Task: estimate the optB88-vdW result for a neutral Sc vacancy in rock-salt ScP (Fm-3m) (32-atom cell).
Answer: near-Fermi-level density of states (DOS, window half-width ≈ 0.4 eV) 0.246 states/eV per atom

Q: What does GGA-PBEsol give for In₂Al₂AsSb₃(010) surface (P1, No. 1) (6.6 Å thin film)?
A: The surface energy σ is 0.55 J/m2.

Task: estimate the GGA-PBEsol result for PdS (P4₂/mmc, No. 131).
Answer: volume per atom 18.4 A^3/atom
In experiments on PdS (P42/m), the volume is 17.08 Å³/atom (diffraction).

Task: estimate the LDA result for a neutral Ag monovacancy in CoAg₃C₆N₆ (P-31m, No. 162) (32-atom supercell).
Answer: net μ_spin per cell 0.993 Bohr magnetons and highest spin magnetic moment among all atomic sites 0.229 Bohr magnetons

Task: estimate the r²SCAN result for Sc₂BiO (P4/nmm, No. 129).
Answer: volume per atom 18.8 A^3/atom

Task: estimate the OFR2 result for La at the Sr position (14-fold site) in Ba₂Sr₃InGa₅ (P-6m2, No. 187) (substituted fraction x = 1/12).
Answer: near-Fermi-level density of states (DOS, window half-width ≈ 0.4 eV) 0.575 states/eV per atom

Q: What does GGA-PBEsol give for Ir at the Pt position in Pt₂CuAl₂ (P4/mbm, No. 127) (substituted fraction x = 1/12)?
A: The ΔE_sub is 0.40 eV.

Task: estimate the rVV10 result for PuBr3-type NdBr₃.
Answer: highest spin magnetic moment among all atomic sites 3.047 Bohr magnetons

Task: estimate the HSE03 result for the (11-20) surface of CrRh3 (P-6m2) (4.0 Å film).
Answer: calculated bandgap energy 0.00 eV

Q: What does rVV10 give for Bi substituting for Sn (site 2 of 4) in TaSn4S6Se4 (P3m1) (1 in 12)?
A: The near-Fermi-level density of states (DOS, window half-width ≈ 0.4 eV) is 0.299 states/eV per atom.

Q: What does LDA give for a (001) film of PbF₃ (around 9 Å in thickness)?
A: The calculated Eg (direct) is 2.805 eV.

Task: estimate the r²SCAN result for F substituting for N in Hf3Zr6N (Cmc21) (1 in 4).
Answer: unit-cell edge length a 9.731 angstrom, b-axis lattice constant 16.94 angstrom, c 5.151 angstrom, average distance from the impurity site to the 6 nearest atoms 2.354 angstrom and ΔV/V (per-atom volumes) 0.237 %